Relaxed structures from a DFT study of Fe on Ti's site in PbTiO3 (P4mm)

They can include metastable forms and reference structures, such as a clean host or a free molecule. Learned potentials proposed many of the starting structures, and made any amorphous part.

A periodic cell (FeO36Pb12Ti11, charge +2, net moment 2 μB), relaxed in HSE06:
60
Lattice="7.6846 -3.8423 4.4826 3.8423 7.6846 -4.4826 -3.8423 7.6846 4.4826" pbc="T T T"
Pb 3.843 7.683 -4.351
O 3.86 5.778 -2.806
Ti 5.769 5.754 -2.329
O 1.936 1.924 -0.623
O 1.952 5.743 -0.609
O 5.776 5.758 -0.616
O 1.944 9.615 -0.617
Pb -0.005 3.846 0.128
Pb 3.844 3.838 0.137
Pb 0 7.685 0.148
Pb 3.829 7.681 0.139
Pb 7.688 7.673 0.15
Pb 3.833 11.533 0.141
Pb 7.684 3.842 0.17
Pb 0 11.523 0.155
O 5.74 0.012 1.689
O 1.914 0.092 1.668
O 0.087 1.921 1.655
O 3.745 1.918 1.669
O 7.676 1.927 1.713
O 1.919 3.747 1.659
O 5.736 3.832 1.688
O 9.627 3.855 1.696
O 0.012 5.739 1.668
O 3.827 5.74 1.666
O 7.688 5.757 1.697
O 1.923 7.675 1.707
O 5.749 7.691 1.682
O 0.01 9.603 1.673
O 3.85 9.604 1.672
O 1.923 11.538 1.701
Fe 1.921 1.922 1.992
Ti 1.92 5.773 2.146
Ti 5.747 5.768 2.148
Ti 5.776 1.923 2.156
Ti 9.624 1.921 2.151
Ti 9.6 5.763 2.151
Ti 1.928 9.608 2.157
Ti 5.759 9.604 2.194
O 1.915 1.927 3.638
O 5.775 -1.925 3.871
O 5.765 1.919 3.871
O -1.913 5.77 3.861
O 1.927 5.753 3.86
O 5.748 5.766 3.866
O 1.916 9.615 3.88
O 5.769 9.611 3.912
Pb 3.851 3.854 4.627
Pb 0.001 7.684 4.609
Pb 3.837 7.686 4.648
O 5.774 -0.014 6.154
O 3.826 1.91 6.158
O 1.91 3.832 6.166
O 5.762 3.837 6.16
O -0.012 5.779 6.153
O 3.835 5.764 6.156
O 5.766 7.691 6.17
Ti 5.761 1.919 6.622
Ti 1.915 5.76 6.629
Ti 5.769 5.766 6.625

A periodic cell (FeO36Pb12Ti11, charge +4, net moment 4 μB), relaxed in HSE06 with forces of up to 0.15 eV/Å left:
60
Lattice="7.6846 -3.8423 4.4826 3.8423 7.6846 -4.4826 -3.8423 7.6846 4.4826" pbc="T T T"
Pb 3.815 7.658 -4.417
O 3.891 5.774 -2.967
Ti 5.682 5.617 -2.328
O 2.326 2.221 -0.696
O 2.344 5.342 -0.685
O 5.399 5.368 -0.626
O 1.966 9.595 -0.645
Pb 0.043 3.84 0.104
Pb -0.012 7.71 0.085
Pb 3.846 11.539 0.09
Pb 7.68 3.818 0.182
Pb 3.816 7.682 0.16
Pb 7.744 7.732 0.186
Pb 3.824 3.808 0.341
O 0.024 9.627 1.469
O 0.05 5.711 1.611
O 1.904 11.527 1.56
O 5.668 0.033 1.685
O 1.93 0.108 1.701
O 0.136 1.945 1.668
O 3.747 1.937 1.652
O 1.983 3.754 1.664
O 5.639 3.798 1.68
O 9.685 3.813 1.73
O 3.787 5.678 1.676
O 7.658 5.697 1.734
O 1.914 7.696 1.737
O 5.719 7.676 1.724
O 7.692 1.912 1.824
O 3.811 9.627 1.779
Fe 1.875 1.916 2.043
Ti 9.725 1.837 2.094
Ti 9.594 5.732 2.135
Ti 1.853 9.666 2.128
Ti 5.83 1.911 2.221
Ti 5.748 5.795 2.164
Ti 1.867 5.855 2.204
Ti 5.715 9.626 2.216
O 1.896 1.929 3.686
O -1.761 5.882 3.831
O 1.513 9.907 3.832
O 5.767 -1.948 3.907
O 5.731 1.898 3.936
O 5.731 5.766 3.878
O 1.782 5.87 3.929
O 5.772 9.668 3.929
Pb 7.713 7.677 4.404
Pb 3.838 7.65 4.632
Pb 3.85 3.862 4.671
Pb -0.04 7.653 4.856
O 5.807 7.694 5.986
O 5.809 3.883 6.142
O 5.769 -0.015 6.168
O 3.837 1.928 6.192
O 1.907 3.856 6.197
O -0.063 5.793 6.242
O 3.858 5.826 6.221
Ti 5.865 5.83 6.55
Ti 5.803 1.956 6.587
Ti 1.932 5.728 6.675

A periodic cell (FeO36Pb12Ti11, charge -4, net moment 4 μB), relaxed in HSE06 with forces of up to 0.15 eV/Å left:
60
Lattice="7.6846 -3.8423 4.4826 3.8423 7.6846 -4.4826 -3.8423 7.6846 4.4826" pbc="T T T"
Pb 3.86 7.713 -4.28
O 3.898 5.746 -2.847
Ti 5.768 5.762 -2.36
O 1.95 1.94 -0.704
O 5.763 5.788 -0.628
O 1.945 9.585 -0.626
O 1.91 5.776 -0.513
Pb 7.735 3.812 0.123
Pb 0.038 7.641 0.1
Pb 3.889 7.714 0.139
Pb 7.622 7.732 0.15
Pb 3.899 11.475 0.141
Pb -0.033 11.602 0.108
Pb 0.066 3.791 0.18
Pb 3.773 3.818 0.179
O 1.935 -0.069 1.64
O -0.07 1.928 1.645
O 3.918 1.926 1.636
O 7.619 1.913 1.614
O 9.58 3.899 1.636
O 0.004 9.595 1.617
O 1.916 11.522 1.649
O 5.76 -0.003 1.656
O 1.916 3.911 1.655
O 5.775 3.852 1.67
O -0.003 5.772 1.654
O 3.848 5.76 1.696
O 7.68 5.763 1.671
O 5.763 7.593 1.692
O 1.895 7.683 1.656
O 3.752 9.591 1.676
Ti 5.755 1.922 2.125
Ti 1.929 5.764 2.114
Ti 9.609 5.772 2.122
Ti 1.901 9.617 2.109
Ti 5.756 9.601 2.104
Ti 9.6 1.914 2.174
Ti 5.773 5.744 2.151
Fe 1.921 1.916 2.362
O 1.919 5.743 3.842
O 1.916 9.611 3.836
O 5.747 -1.896 3.853
O 5.761 1.927 3.858
O 5.779 5.747 3.879
O -1.894 5.753 3.857
O 5.729 9.574 3.93
O 1.939 1.921 4.276
Pb 3.767 3.774 4.622
Pb 3.871 7.737 4.585
Pb -0.067 7.738 4.66
O 5.791 3.837 6.125
O 0.006 5.759 6.148
O 3.841 5.762 6.144
O 5.764 7.621 6.087
O 5.761 0.01 6.158
O 3.925 1.932 6.181
O 1.916 3.926 6.166
Ti 5.763 5.756 6.535
Ti 5.777 1.92 6.615
Ti 1.921 5.785 6.612

A periodic cell (FeO36Pb12Ti11, charge +4), relaxed in DD-RSH-CAM with forces of up to 0.17 eV/Å left:
60
Lattice="7.6846 -3.8423 4.4826 3.8423 7.6846 -4.4826 -3.8423 7.6846 4.4826" pbc="T T T"
Pb 3.857 7.73 -4.272
O 3.851 5.751 -2.998
Ti 5.662 5.65 -2.38
O 2.363 2.325 -0.748
O 5.322 5.307 -0.707
O 2.254 5.467 -0.746
O 1.981 9.574 -0.625
Pb 0.078 11.595 -0.089
Pb -0.002 7.621 0.123
Pb 3.798 7.618 0.147
Pb 3.874 11.51 0.115
Pb 0.075 3.789 0.172
Pb 3.866 3.771 0.234
Pb 7.659 3.837 0.202
Pb 7.676 7.748 0.204
O 0.001 9.561 1.446
O 2.034 3.808 1.518
O 3.844 5.678 1.531
O 1.862 11.514 1.497
O 3.802 1.948 1.58
O 5.634 3.799 1.614
O 0.076 2.004 1.721
O 9.664 3.824 1.737
O 5.684 0 1.79
O 1.925 0.058 1.769
O 7.648 1.924 1.804
O 0.062 5.684 1.765
O 1.977 7.62 1.776
O 5.713 7.651 1.848
O 3.809 9.674 1.753
O 7.59 5.666 1.85
Ti 9.652 1.873 2.053
Fe 1.967 1.959 2.099
Ti 1.851 9.657 2.062
Ti 5.747 1.918 2.234
Ti 2.012 5.701 2.175
Ti 5.706 5.69 2.215
Ti 9.625 5.734 2.159
Ti 5.652 9.579 2.234
O 2.161 2.216 3.684
O 1.525 9.949 3.739
O -1.944 5.734 3.823
O 5.585 2.057 3.929
O 2.346 5.375 3.864
O 5.379 5.406 3.918
O 5.713 9.658 3.926
O 5.68 -1.919 3.987
Pb -0.092 7.71 4.74
Pb 3.773 7.656 4.678
Pb 3.825 3.979 5.012
O 5.759 7.67 5.948
O 3.78 2.04 6.057
O 5.727 3.864 6.149
O 5.65 0.013 6.19
O 1.966 3.873 6.178
O -0.058 5.702 6.294
O 3.844 5.776 6.253
Ti 5.896 5.888 6.53
Ti 5.835 1.891 6.609
Ti 1.802 5.803 6.77

A periodic cell (FeO36Pb12Ti11, charge +4, net moment 4 μB), relaxed in DD-RSH-CAM with forces of up to 0.16 eV/Å left:
60
Lattice="7.6846 -3.8423 4.4826 3.8423 7.6846 -4.4826 -3.8423 7.6846 4.4826" pbc="T T T"
Pb 3.811 7.691 -4.345
O 3.835 5.725 -3.036
Ti 5.648 5.663 -2.424
O 2.246 5.518 -0.762
O 2.387 2.341 -0.728
O 5.284 5.29 -0.745
O 1.992 9.561 -0.644
Pb 0.058 3.827 0.138
Pb 0.014 7.623 0.122
Pb 3.779 7.609 0.149
Pb 3.886 3.781 0.23
Pb 7.642 3.829 0.168
Pb 3.875 11.5 0.184
Pb 7.692 7.722 0.269
O 0.001 9.575 1.445
O 1.888 11.502 1.441
O 2.05 3.876 1.479
O 3.862 5.701 1.544
O 3.855 1.949 1.57
O 5.645 3.817 1.604
O 1.91 -0.051 1.733
O 0.004 1.999 1.654
O 9.655 3.819 1.704
O 5.691 -0.006 1.784
O 7.638 1.92 1.771
O 0.062 5.695 1.769
O 7.583 5.692 1.812
O 1.973 7.629 1.763
O 3.817 9.679 1.766
O 5.724 7.655 1.866
Ti 9.644 1.881 2.036
Ti 1.857 9.648 2.044
Fe 1.922 1.919 2.104
Ti -1.837 5.738 2.148
Ti 9.623 5.724 2.137
Ti 5.735 1.917 2.229
Ti 2.016 5.695 2.182
Ti 5.701 5.687 2.228
Ti 5.668 9.575 2.219
O 1.547 9.955 3.72
O -1.902 5.709 3.846
O 5.594 2.055 3.93
O 2.345 5.378 3.875
O 5.367 5.372 3.929
O 5.713 9.652 3.915
O 5.625 -1.878 3.997
O 2.102 2.245 3.996
Pb 7.758 7.729 4.368
Pb -0.063 7.697 4.714
Pb 3.78 7.669 4.681
Pb 3.826 3.99 5.06
O 5.761 7.667 5.951
O 3.82 2.054 6.108
O 5.64 0.022 6.171
O 1.983 3.898 6.242
O 5.749 3.872 6.186
O -0.04 5.663 6.238
O 3.855 5.786 6.284
Ti 5.906 5.897 6.547
Ti 1.802 5.813 6.778

A periodic cell (FeO36Pb12Ti11, net moment 4 μB), relaxed in DD-RSH-CAM with forces of up to 0.24 eV/Å left:
60
Lattice="7.6846 -3.8423 4.4826 3.8423 7.6846 -4.4826 -3.8423 7.6846 4.4826" pbc="T T T"
Pb 3.846 7.691 -4.329
O 3.835 5.751 -2.813
Ti 5.758 5.776 -2.345
O 1.927 1.914 -0.647
O 1.949 5.801 -0.641
O 5.761 5.784 -0.637
O 1.944 9.595 -0.628
Pb 3.842 3.835 0.143
Pb 0 7.677 0.129
Pb 0.005 3.838 0.156
Pb 7.681 3.838 0.155
Pb 3.852 7.673 0.202
Pb 7.694 7.662 0.165
Pb -0.007 11.537 0.151
Pb 3.831 11.549 0.152
O 1.922 -0.032 1.648
O 1.93 3.878 1.648
O 3.853 5.792 1.648
O 1.947 7.687 1.641
O 5.77 -0.007 1.69
O -0.024 1.923 1.653
O 3.872 1.919 1.652
O 7.68 1.924 1.685
O 9.598 3.841 1.672
O 5.761 3.85 1.682
O -0.004 5.78 1.675
O 7.685 5.762 1.694
O 5.766 7.682 1.715
O -0.003 9.591 1.671
O 3.846 9.605 1.693
O 1.917 11.526 1.668
Fe 1.925 1.921 2.035
Ti 5.754 1.922 2.147
Ti 9.609 1.929 2.136
Ti 1.919 5.754 2.124
Ti 5.766 5.754 2.149
Ti 9.621 5.758 2.145
Ti 1.922 9.611 2.133
Ti 5.763 9.608 2.167
O 5.756 -1.913 3.849
O 1.941 5.75 3.833
O -1.91 5.752 3.84
O 1.931 9.6 3.833
O 5.748 1.931 3.857
O 5.737 5.731 3.859
O 5.757 9.601 3.873
O 1.921 1.915 3.962
Pb -0.004 7.692 4.64
Pb 3.831 7.696 4.634
Pb 3.839 3.848 4.691
O 5.736 3.841 6.136
O 3.838 5.735 6.14
O 5.761 0.002 6.165
O 3.838 1.916 6.186
O 1.917 3.84 6.186
O 0.003 5.752 6.162
O 5.752 7.679 6.169
Ti 5.765 1.914 6.619
Ti 1.911 5.768 6.627
Ti 5.768 5.766 6.608

A periodic cell (FeO36Pb12Ti11, charge -1, net moment 5 μB), relaxed in DD-RSH-CAM with forces of up to 0.13 eV/Å left:
60
Lattice="7.6846 -3.8423 4.4826 3.8423 7.6846 -4.4826 -3.8423 7.6846 4.4826" pbc="T T T"
Pb 3.867 7.711 -4.308
O 3.838 5.75 -2.813
Ti 5.771 5.758 -2.345
O 1.925 1.919 -0.685
O 1.917 5.752 -0.655
O 5.772 5.769 -0.636
O 1.936 9.606 -0.638
Pb 7.686 3.85 0.147
Pb 0.005 7.676 0.141
Pb 3.885 7.718 0.137
Pb 7.647 7.717 0.137
Pb 0.005 11.54 0.135
Pb 3.877 11.496 0.135
Pb 0.025 3.815 0.18
Pb 3.81 3.823 0.184
O 1.919 -0.039 1.679
O 5.771 0.001 1.681
O -0.038 1.919 1.678
O 3.878 1.919 1.685
O 7.686 1.914 1.655
O 5.773 3.842 1.686
O 9.593 3.837 1.673
O 1.92 3.88 1.682
O 0.003 5.773 1.676
O 3.851 5.766 1.692
O 7.679 5.759 1.674
O 1.916 7.69 1.667
O 5.766 7.672 1.69
O -0.002 9.603 1.651
O 3.828 9.604 1.684
O 1.914 11.521 1.667
Ti 5.761 1.92 2.145
Ti 9.604 1.918 2.126
Ti 1.931 5.768 2.142
Ti 5.768 5.756 2.149
Ti 9.604 5.771 2.134
Ti 1.91 9.607 2.129
Ti 5.763 9.608 2.098
Fe 1.919 1.919 2.231
O 5.772 -1.921 3.846
O -1.914 5.771 3.841
O 1.916 9.605 3.836
O 5.759 9.601 3.81
O 5.76 1.921 3.854
O 1.929 5.757 3.851
O 5.778 5.763 3.855
O 1.924 1.92 4.068
Pb 3.797 3.8 4.607
Pb 3.833 7.686 4.617
Pb -0.035 7.705 4.663
O 5.766 3.838 6.143
O 3.836 5.763 6.146
O 5.759 7.686 6.126
O 5.759 0.008 6.172
O 3.854 1.923 6.169
O 1.922 3.854 6.168
O 0.006 5.756 6.173
Ti 5.774 1.923 6.62
Ti 1.921 5.772 6.624
Ti 5.753 5.756 6.574

A periodic cell (FeO36Pb12Ti11, charge -2, net moment 4 μB), relaxed in DD-RSH-CAM with forces of up to 0.14 eV/Å left:
60
Lattice="7.6846 -3.8423 4.4826 3.8423 7.6846 -4.4826 -3.8423 7.6846 4.4826" pbc="T T T"
Pb 3.878 7.722 -4.288
O 3.824 5.729 -2.82
Ti 5.771 5.75 -2.349
O 1.922 1.92 -0.694
O 1.907 5.767 -0.674
O 5.775 5.777 -0.633
O 1.937 9.606 -0.636
Pb 7.69 3.847 0.131
Pb 0.001 7.671 0.139
Pb 3.909 7.738 0.133
Pb 7.632 7.743 0.134
Pb -0.001 11.544 0.124
Pb 3.904 11.474 0.13
Pb 0.037 3.802 0.207
Pb 3.796 3.807 0.209
O 1.914 -0.112 1.639
O -0.109 1.916 1.639
O 7.687 1.906 1.632
O 1.923 3.955 1.646
O 1.917 7.698 1.65
O -0.009 9.604 1.64
O 5.788 -0.008 1.681
O 3.95 1.92 1.651
O 5.797 3.849 1.687
O 9.57 3.828 1.663
O 0 5.795 1.679
O 3.865 5.786 1.696
O 7.676 5.765 1.659
O 5.776 7.66 1.7
O 3.814 9.603 1.69
O 1.91 11.513 1.651
Ti 5.766 9.609 2.049
Ti 5.768 1.919 2.142
Ti 9.6 1.917 2.107
Ti 1.934 5.777 2.142
Ti 5.772 5.751 2.149
Ti 9.597 5.774 2.128
Ti 1.903 9.607 2.117
Fe 1.916 1.917 2.329
O -1.907 5.753 3.846
O 1.926 9.604 3.822
O 5.75 9.592 3.778
O 5.754 -1.913 3.851
O 5.754 1.928 3.86
O 1.937 5.749 3.859
O 5.788 5.76 3.859
O 1.931 1.931 4.255
Pb 3.766 3.768 4.606
Pb 3.834 7.684 4.607
Pb -0.051 7.718 4.69
O 5.766 3.842 6.146
O 3.838 5.76 6.146
O 5.749 7.678 6.112
O 5.746 0.021 6.175
O 3.871 1.932 6.186
O 1.926 3.87 6.185
O 0.015 5.737 6.175
Ti 5.78 1.924 6.625
Ti 1.921 5.778 6.63
Ti 5.747 5.752 6.564

A periodic cell (FeO36Pb12Ti11, charge +2), relaxed in DD-RSH-CAM with forces of up to 0.18 eV/Å left:
60
Lattice="7.6846 -3.8423 4.4826 3.8423 7.6846 -4.4826 -3.8423 7.6846 4.4826" pbc="T T T"
Pb 3.852 7.681 -4.315
O 3.862 5.745 -2.951
Ti 5.716 5.72 -2.342
O 2.297 2.264 -0.702
O 2.277 5.431 -0.697
O 5.475 5.468 -0.653
O 1.965 9.6 -0.661
Pb 0.065 3.813 0.147
Pb -0.004 7.701 0.148
Pb 3.85 11.553 0.127
Pb 7.681 3.828 0.183
Pb 3.819 7.683 0.164
Pb 7.726 7.723 0.182
Pb 3.821 3.774 0.393
O 0.018 9.621 1.494
O 1.89 11.539 1.544
O 1.991 3.787 1.637
O 3.823 5.676 1.609
O 1.903 0.016 1.734
O 5.712 0.013 1.734
O 0.064 1.937 1.664
O 3.792 1.939 1.675
O 5.666 3.809 1.671
O 9.657 3.805 1.722
O 0.043 5.713 1.669
O 7.659 5.711 1.702
O 1.924 7.695 1.746
O 5.71 7.678 1.713
O 7.675 1.913 1.784
O 3.801 9.65 1.782
Ti 9.699 1.849 2.091
Fe 1.909 1.901 2.097
Ti 9.651 5.741 2.125
Ti 5.779 5.788 2.145
Ti 1.848 9.723 2.115
Ti 5.8 1.873 2.224
Ti 1.892 5.813 2.177
Ti 5.717 9.63 2.206
O 1.913 1.941 3.707
O -1.886 5.748 3.81
O 5.734 5.751 3.849
O 1.495 10.016 3.811
O 5.742 -1.946 3.901
O 5.73 1.901 3.928
O 1.932 5.755 3.878
O 5.759 9.632 3.904
Pb 7.725 7.718 4.43
Pb 3.837 3.867 4.678
Pb 3.822 7.639 4.671
Pb -0.054 7.688 4.694
O 5.782 7.685 5.991
O 5.742 -0.016 6.144
O 3.824 1.908 6.176
O 1.934 3.845 6.201
O 5.815 3.876 6.181
O -0.03 5.733 6.244
O 3.872 5.812 6.217
Ti 5.774 1.925 6.592
Ti 5.851 5.842 6.564
Ti 1.895 5.747 6.68

A periodic cell (FeO36Pb12Ti11, charge +2, net moment 4 μB), relaxed in DD-RSH-CAM with forces of up to 0.11 eV/Å left:
60
Lattice="7.6846 -3.8423 4.4826 3.8423 7.6846 -4.4826 -3.8423 7.6846 4.4826" pbc="T T T"
Pb 3.815 7.667 -4.353
O 3.856 5.728 -3
Ti 5.685 5.699 -2.38
O 2.312 2.292 -0.709
O 2.296 5.431 -0.729
O 5.384 5.385 -0.692
O 1.974 9.594 -0.68
Pb 0.058 3.829 0.122
Pb -0.008 7.697 0.144
Pb 7.665 3.825 0.165
Pb 3.806 7.674 0.184
Pb 7.73 7.731 0.242
Pb 3.887 11.527 0.206
Pb 3.848 3.817 0.359
O 0.016 9.625 1.484
O 1.912 11.519 1.484
O 0.007 1.95 1.621
O 3.851 1.97 1.65
O 2.013 3.865 1.595
O 3.84 5.704 1.635
O 1.918 -0.056 1.747
O 5.708 0.007 1.724
O 5.682 3.83 1.659
O 9.654 3.799 1.694
O 0.038 5.716 1.659
O 7.652 5.738 1.672
O 1.915 7.699 1.738
O 5.721 7.675 1.743
O 7.677 1.905 1.754
O 3.792 9.649 1.808
Ti 9.691 1.846 2.065
Fe 1.899 1.893 2.119
Ti 9.651 5.736 2.1
Ti 1.843 9.705 2.104
Ti 5.78 1.885 2.208
Ti 1.896 5.796 2.177
Ti 5.77 5.782 2.165
Ti 5.725 9.629 2.19
O -1.833 5.72 3.829
O 1.508 10.024 3.788
O 5.718 -1.917 3.906
O 5.726 1.911 3.913
O 1.907 5.735 3.88
O 5.747 5.731 3.869
O 5.762 9.638 3.895
O 1.847 1.993 4.037
Pb 7.726 7.697 4.397
Pb 3.856 3.877 4.707
Pb 3.827 7.647 4.669
Pb -0.043 7.674 4.683
O 5.78 7.685 5.975
O 5.723 -0.003 6.125
O 3.848 1.916 6.22
O 1.947 3.859 6.249
O 5.828 3.877 6.213
O -0.026 5.686 6.208
O 3.874 5.815 6.24
Ti 5.797 1.931 6.611
Ti 5.856 5.85 6.564
Ti 1.901 5.762 6.687

A periodic cell (FeO36Pb12Ti11, charge -4), relaxed in DD-RSH-CAM with forces of up to 0.20 eV/Å left:
60
Lattice="7.6846 -3.8423 4.4826 3.8423 7.6846 -4.4826 -3.8423 7.6846 4.4826" pbc="T T T"
Pb 3.856 7.725 -4.352
O 3.811 5.732 -2.844
Ti 5.768 5.733 -2.41
O 1.728 5.649 -0.798
O 1.947 1.991 -0.742
O 5.776 5.762 -0.689
O 1.886 9.54 -0.651
Pb 3.89 7.619 -0.128
Pb 7.647 3.87 0.076
Pb 7.637 7.735 0.136
Pb 3.916 11.446 0.111
Pb 0.01 11.518 0.083
Pb 0.099 3.783 0.23
Pb 0.049 7.631 0.207
Pb 3.713 3.82 0.326
O 1.884 -0.112 1.549
O 7.675 1.886 1.517
O -0.142 1.873 1.553
O 9.547 3.812 1.617
O 7.692 5.781 1.62
O 5.769 7.628 1.648
O 3.804 9.565 1.631
O 0.008 9.671 1.635
O 1.935 11.524 1.615
O 5.793 0.004 1.67
O 4.033 1.97 1.655
O 5.887 3.868 1.725
O 1.883 4.058 1.651
O -0.019 5.771 1.719
O 1.768 7.708 1.916
Ti 9.564 1.888 2.01
Ti 5.749 9.585 2.006
Ti 5.802 1.929 2.139
O 3.893 5.631 2.101
Ti 9.573 5.753 2.107
Ti 1.923 9.6 2.132
Ti 5.768 5.755 2.213
Ti 1.946 5.809 2.268
Fe 1.425 1.464 2.762
O 5.73 -1.903 3.812
O 5.717 9.552 3.752
O 1.976 9.711 3.832
O 5.782 1.942 3.873
O -1.893 5.753 3.871
O 5.952 5.802 3.921
O 1.858 5.668 3.993
O 2.151 2.13 4.358
Pb 3.751 3.728 4.495
Pb 3.815 7.681 4.564
Pb -0.103 7.822 4.717
O 5.736 7.672 6.001
O 3.842 5.778 6.146
O 5.754 -0.002 6.212
O 3.893 1.913 6.24
O 5.817 3.849 6.192
O 1.889 3.869 6.237
O -0.003 5.775 6.159
Ti 5.751 5.753 6.519
Ti 5.784 1.918 6.647
Ti 1.917 5.773 6.587

A periodic cell (FeO36Pb12Ti11, charge -4, net moment 4 μB), relaxed in DD-RSH-CAM:
60
Lattice="7.6846 -3.8423 4.4826 3.8423 7.6846 -4.4826 -3.8423 7.6846 4.4826" pbc="T T T"
Pb 3.821 7.68 -4.393
O 3.821 5.743 -2.874
Ti 5.753 5.729 -2.401
O 1.851 5.73 -0.78
O 1.965 1.991 -0.723
O 5.731 5.775 -0.687
O 1.9 9.521 -0.673
Pb 3.907 7.695 0.018
Pb 7.665 3.825 0.073
Pb -0.028 11.535 0.07
Pb 0.083 3.791 0.209
Pb 0.015 7.638 0.176
Pb 7.648 7.724 0.186
Pb 3.906 11.482 0.177
Pb 3.7 3.757 0.303
O -0.136 1.874 1.54
O 1.875 -0.112 1.553
O 7.679 1.895 1.569
O 9.565 3.821 1.595
O 7.691 5.748 1.628
O 5.756 7.553 1.629
O 3.727 9.563 1.618
O 0.001 9.652 1.609
O 1.911 11.527 1.631
O 5.789 0.02 1.658
O 3.981 1.939 1.682
O 5.845 3.844 1.694
O 1.866 3.988 1.67
O -0.007 5.758 1.685
O 1.795 7.673 1.814
O 3.849 5.659 1.949
Ti 9.594 1.907 2.003
Ti 5.783 1.921 2.141
Ti 9.565 5.748 2.093
Ti 1.899 9.592 2.118
Ti 5.754 9.59 2.073
Ti 5.746 5.73 2.182
Ti 1.924 5.78 2.246
Fe 1.555 1.61 2.608
O 5.732 -1.886 3.835
O 1.951 9.661 3.831
O 5.795 1.935 3.865
O -1.877 5.742 3.889
O 5.885 5.787 3.897
O 5.714 9.556 3.911
O 1.86 5.703 3.964
O 2.119 2.089 4.369
Pb 3.733 3.718 4.591
Pb 3.858 7.721 4.568
Pb -0.087 7.778 4.71
O 5.761 7.676 6.042
O 5.767 -0.014 6.203
O 3.974 1.926 6.222
O 5.839 3.855 6.208
O 1.908 3.954 6.217
O -0.013 5.789 6.175
O 3.861 5.807 6.177
Ti 5.755 5.754 6.533
Ti 1.926 5.798 6.604
Ti 5.801 1.914 6.659

A periodic cell (FeO36Pb12Ti11, charge +2, net moment 2 μB), relaxed in DD-RSH-CAM:
60
Lattice="7.6846 -3.8423 4.4826 3.8423 7.6846 -4.4826 -3.8423 7.6846 4.4826" pbc="T T T"
Pb 3.822 7.667 -4.341
O 3.835 5.746 -2.825
Ti 5.757 5.755 -2.368
O 1.938 1.917 -0.603
O 5.745 5.74 -0.649
O 1.939 5.797 -0.636
O 1.941 9.598 -0.648
Pb 3.947 3.832 0.065
Pb -0.021 7.701 0.146
Pb -0.025 11.522 0.143
Pb 7.695 3.839 0.173
Pb 3.841 7.671 0.166
Pb 7.654 7.674 0.22
Pb 3.841 11.541 0.179
O 1.923 -0.067 1.619
O -0.012 1.952 1.632
O 3.857 1.959 1.637
O 1.929 11.526 1.637
O 5.76 0.01 1.678
O 7.678 1.929 1.67
O 5.776 3.851 1.655
O 9.606 3.851 1.666
O 0.039 5.707 1.688
O 3.805 5.711 1.69
O 7.679 5.787 1.651
O 1.92 7.718 1.705
O 5.728 7.665 1.719
O 0.001 9.612 1.679
O 3.841 9.61 1.682
O 1.921 3.876 1.77
Fe 1.923 1.818 2.02
Ti 5.753 1.927 2.134
Ti 9.606 1.92 2.146
Ti 5.75 5.748 2.15
Ti 9.625 5.758 2.127
Ti 1.928 9.639 2.135
Ti 1.917 5.88 2.184
Ti 5.754 9.609 2.162
O 5.759 -1.86 3.837
O 5.789 1.907 3.849
O -1.885 5.715 3.845
O 1.929 1.844 3.947
O 5.775 5.713 3.856
O 1.928 5.839 3.896
O 5.749 9.613 3.872
O 1.921 9.682 3.85
Pb 7.557 -0.001 4.54
Pb 0.02 7.68 4.631
Pb 3.852 3.854 4.682
Pb 3.865 7.692 4.661
O 5.74 0.006 6.1
O 0.008 5.734 6.122
O 3.837 1.908 6.195
O 1.927 3.842 6.181
O 5.78 3.828 6.177
O 3.851 5.752 6.167
O 5.753 7.677 6.187
Ti 5.769 1.914 6.627
Ti 1.922 5.771 6.604
Ti 5.774 5.766 6.653

A periodic cell (FeO36Pb12Ti11, charge +4, net moment 4 μB), relaxed in DD-RSH-CAM with forces of up to 0.15 eV/Å left:
60
Lattice="7.6846 -3.8423 4.4826 3.8423 7.6846 -4.4826 -3.8423 7.6846 4.4826" pbc="T T T"
O 3.852 5.745 -3.006
Ti 5.631 5.62 -2.365
O 2.363 2.357 -0.71
O 5.275 5.288 -0.68
O 2.234 5.445 -0.729
O 1.877 9.559 -0.635
Pb 7.634 3.804 0.125
Pb 0.057 3.926 0.05
Pb -0.011 7.732 0.078
Pb 3.845 11.544 0.13
Pb 3.796 7.69 0.215
Pb 7.773 7.739 0.232
Pb 3.825 3.83 0.316
O 0.002 9.624 1.489
O 1.89 11.529 1.511
O 3.888 1.94 1.58
O 2.003 3.856 1.63
O 0.036 5.745 1.587
O 1.94 -0.022 1.71
O 5.686 -0.004 1.688
O 7.678 1.922 1.743
O 5.647 3.83 1.658
O 9.695 3.833 1.7
O 3.804 5.736 1.652
O 7.629 5.71 1.722
O 1.924 7.698 1.67
O 0.028 1.932 1.761
O 5.734 7.677 1.753
O 3.817 9.636 1.761
Fe 2.022 1.924 2.129
Ti 9.673 1.863 2.058
Ti 9.505 5.718 2.143
Ti 1.862 9.669 2.095
Ti 5.8 1.92 2.177
Ti 1.863 5.828 2.164
Ti 5.72 5.781 2.174
Ti 5.726 9.617 2.173
O 1.603 9.916 3.78
O 5.784 -1.95 3.923
O 5.741 1.885 3.887
O 5.702 5.732 3.88
O -1.722 5.876 3.854
O 1.753 5.888 3.883
O 5.788 9.693 3.887
O 2.046 1.949 4.038
Pb 7.68 7.651 4.404
Pb 7.619 11.419 4.501
Pb 3.81 7.636 4.628
Pb 3.886 3.854 4.769
Pb -0.045 7.544 4.916
O 5.777 7.695 5.975
O 5.819 -0.036 6.196
O 1.948 3.854 6.23
O 5.791 3.885 6.172
O 3.86 5.805 6.22
O 3.901 1.909 6.251
O -0.043 5.726 6.265
Ti 5.835 1.959 6.623
Ti 5.88 5.872 6.562
Ti 1.939 5.716 6.708
